| formula | symmetry | system | method | remark | result | expt. |
|---|---|---|---|---|---|---|
| ZrSn2Te4Se2 | - | free-standing 2D crystal | rSCAN | - | work function Φ 5.50 eV | - |
| Al8WTi3 | Amm2 | - | PBE | doubtful: it includes the strain energy of another functional's geometry | ΔH_f -0.32 eV atom⁻¹ | - |
| Mg4As2O9 | P-3 | P-3 order with 67% unlike pairs | r2SCAN | - | directionally averaged hole effective mass (harmonic mean) 2.445 m_e | - |
| RhRu11 | Amm2 | +1.2% biaxial strain in the (010) plane | r2SCAN | - | average volume per atom 13.7 A^3/atom | - |
| Fe2CoCu | Pmmm | on the lattice of Fe2CoPd | PBEsol | - | near-Fermi-level density of states (DOS, window half-width ≈ 0.2 eV) 1.003 states/eV per atom; ⟨v_F⟩ 2.475 10⁵ m/s; spin polarization around the Fermi energy -66.73 %; largest single-site spin moment (m_max) 2.655 Bohr magnetons | - |
| AlRu2Mo | Fm-3m | at 9 GPa | r2SCAN+rVV10 | - | near-Fermi-level density of states (DOS, window half-width ≈ 0.2 eV) 0.832 states/eV per atom; ⟨v_F⟩ 2.688 10⁵ m/s | - |
| MoNiPb2O6 | Fm-3m | - | PBE | - | calculated energy gap 0.92 eV | - |
| rocksalt silver bromide | - | at 2 GPa | rSCAN | - | calculated energy gap 1.17 eV | AgBr (Fm-3m) at ambient pressure: band gap = 2.5 eV (powder, UV-vis diffuse reflectance) |
| Al2Ga3InN6 | Pm | -1% uniaxial strain along [010] | PBEsol | doubtful | directionally averaged hole effective mass (harmonic mean) 0.506 m_e | - |
| phenacite-type germanium nitride | - | started as P63 | HSE06 | - | calculated energy gap 3.37 eV | - |
| Cu2CsF3 | Cmcm | - | PBEsol | doubtful | directionally averaged hole effective mass (harmonic mean) 3.449 m_e | - |
| Li2N2S3O3 | C2 | - | PET-OMat-S (machine-learned potential) | - | average volume per atom 14.8 A^3/atom | - |
| Ti7C3N4 | I4mm | at 1.5 GPa | PBEsol | - | average volume per atom 9.5 A^3/atom | - |
| PbGeSSe | Pmc2_1 | -0.5% biaxial strain in the (010) plane | PET-OMAD-S (machine-learned potential) | - | average volume per atom 23.6 A^3/atom | - |
| CrWN2 | P3m1 | - | PBE | doubtful | DOS(E_F) 0.541 states/eV per atom | - |
| GaIn3Br3 | Pm-3m | - | PET-OMat-S (machine-learned potential) | - | average volume per atom 30.8 A^3/atom | - |
| Co4BC | I422 | spins ferromagnetic | LDA | - | calculated energy gap 0.00 eV | - |
| Ga2AlPAs2 | Cm | - | PET-OMAD-S (machine-learned potential) | - | average volume per atom 21.9 A^3/atom | - |
| WGe2 | I4/mmm | - | PBEsol | - | lowest ω_opt(Γ) (< 0 if imaginary) 172.2 cm^-1 | - |
| AlGaInAs3 | Pmm2 | +0.75% uniaxial strain along [001] | PBE0 | - | calculated smallest direct gap 1.968 eV | - |
| Si5Ge3 | P-43m | -2.25% uniaxial strain along [110] | Tersoff (force field) | without LO-TO splitting | ω_max(Γ) 511 cm^-1 | - |
| Mg3Si2GeSb6 | P31m | - | r2SCAN | - | average volume per atom 31.2 A^3/atom | - |
| MoCoBa2O6 | P4/mmm | - | PBEsol | - | net magnetization 0.29 Bohr magnetons per atom | - |
| CrMoB4 | P6/mmm | - | PBE | - | unit-cell parameter a 3.021 angstrom; cell parameter along the c axis 6.305 angstrom; ρ_calc 6.370 g/cm³; average nearest-neighbour interatomic distance 1.947 angstrom; smallest first-neighbour distance of chromium 2.294 angstrom; longest Cr–neighbour distance in the first coordination sphere 2.294 angstrom | - |